Computed values

rhombohedral MoCoNiSi3 (R3m, rhombohedral), +1.6% biaxial (0001) strain at constant perpendicular cell length
functional: DFT-PBE
calculated E_g: 0.00 eV

wurtzite ZnTe (P63mc)
functional: DFT-PBE
mean atomic volume: 29.5 Å³/atom
experiment: volume 27.59 Å³/atom (diffraction)

312 MAX phase Ti3C2Ge, under biaxial strain of -1.6% in the (0001) plane
functional: PET-OMAD-S (machine-learned potential)
mean atomic volume: 11.7 Å³/atom

hexagonal Ba2H3NS6 (P-62m, hexagonal)
functional: DFT-PBE
electron effective mass: 0.76 m_0

orthorhombic BaCl2 (Pnma, orthorhombic)
functional: DFT-PBEsol
ε_s: 10.4
experiment: static permittivity 9.81 (298 K)

B6N5P (Cm), +2.4% biaxial strain in the (001) plane
functional: DFT (LDA)
hole eff. mass (directional harmonic avg.): 0.376 m_0

WO2, atomically thin sheet
functional: DFT (LDA)
electron affinity: 5.15 eV

rhombohedral Y2Sc2AlN5 (R3m, rhombohedral)
functional: SevenNet-l3i5 (machine-learned potential)
E_form: -1.60 eV per atom

cubic Ba2BiTaO6 (Fm-3m, cubic), +2% [001] uniaxial strain
functional: DFT-PBEsol
calculated E_g: 2.56 eV
experiment: Ba2BiTaO6 (R-3): band gap 3.2 eV (film, 40 nm, optical absorption)

InGaSSe, sheet, +3% biaxial strain in its plane
functional: DFT (LDA)
remark: without LO-TO splitting
highest-frequency Γ mode without LO–TO splitting: 300 cm^-1

trigonal InScNP (P3m1, trigonal), +2.25% biaxial (0001) strain at constant perpendicular cell length
functional: GW (G0W0@PBE)
calculated E_g: 1.87 eV

tetragonal ordered Cs0.5Rb0.5PbI3 (P4/mmm, tetragonal)
functional: DFT-PBEsol
ρ_calc: 4.765 g/cm3
average distance from each atom to its closest neighbor: 3.375 Å
lattice parameter a: 6.227 Å
lattice constant c: 12.53 Å
mean distance d_avg of the 2 nearest atoms from the I site: 3.120 Å

trigonal ordered GaSe0.5S0.5 (P3m1, trigonal)
functional: DFT-r2SCAN
calculated E_g: 1.56 eV

rhombohedral SnGeBi2Te5 (R3m, rhombohedral), shear strain of +3% between the [1-100] and [0001] directions
functional: rev-vdW-DF2
average distance from each atom to its closest neighbor: 3.023 Å
shortest bond length from Te to its first coordination sphere: 2.860 Å
largest Te–ligand distance in the first coordination shell: 3.416 Å

MgCr6Al2GaAs3 (P-6m2), +1% biaxial strain in the (0001) plane, other dimensions held
functional: DFT (LDA)
calculated E_g: 0.00 eV

Mg2Zn2Si4P3N5 (P1), +2% uniaxial strain along [100]
functional: DFT-HSE06
calculated smallest valence-to-conduction band gap at the same k-point: 2.885 eV